Computed values

At the PBEsol level, the Ca-Cu-Zn compound CaCu4Zn2 [#139] shows a lowest optical phonon at the zone centre (negative if imaginary) of 97.76 cm⁻¹, a resistivity from phonons at 300 K (in the basal plane) of 10.47 μΩ cm, a resistivity from phonons at 300 K (along c) of 11.13 μΩ cm, an electron-phonon coupling constant λ of 0.310 and an electrons' mean free path at 300 K of 11.60 nm. According to TASK, thallium sodium copper oxide (TlNa2CuO2) [#107] has a mean electron effective mass of 0.44 electron masses. According to LDA, RuPd [P4/nmm] has a density of states within about 0.2 eV of the Fermi level of 0.990 states/eV per atom and a mean Fermi velocity of 4.734 10⁵ m/s. According to HSE06, Ti2CuPdAl2 [C2/m] has a theoretical band gap of 0.00 eV. According to HSE06, In5P2As3 [#119] has a theoretical band gap of 0.72 eV. In experiments on In5P2As3 (alloy, F-43m), the band gap is 0.79 eV (film, 77 K, photoluminescence). According to PBEsol, MoTiSiGe3 [#5] has a theoretical band gap of 0.00 eV. According to PBEsol, zinc tin oxide (ZnSnO3) [#155] (remark: doubtful) has a static dielectric constant of 15.5. At the HSE06 level, SbAlO2S [P4mm] shows a formation energy of -1.61 eV per atom. According to HSE06, the Ti-Ni-Pd compound Ti4NiPd [#65] has a volume of 15.2 Å³ per atom. According to r²SCAN, YScIn2N4 [P4mm] has a mean electron effective mass of 0.34 electron masses. According to DD-PBE0+SOC, yttrium tungsten nitride (YWN3) [#161] has a theoretical band gap of 2.04 eV. At the AM05 level, the Ba-Sr-Mg compound BaSrMg [#74] (remark: doubtful: it includes the strain energy of another functional's geometry) shows a formation energy of 0.04 eV per atom. At the HSE06 level, yttrium scandium niobium germanide (YScNb2Ge2) [#99] shows a formation energy of -0.74 eV per atom. According to rVV10, Sn2S2SeTe [#6] has a volume of 26.9 Å³ per atom. At the GFN1-xTB (tight binding) level, copper silicide (Cu7Si) [#225] (-1% uniaxial strain along [110]) shows a volume of 13.9 Å³ per atom. According to r²SCAN, Cd2Sn2As2BiSb [#5] (at 0.5 GPa) has a volume of 31.8 Å³ per atom.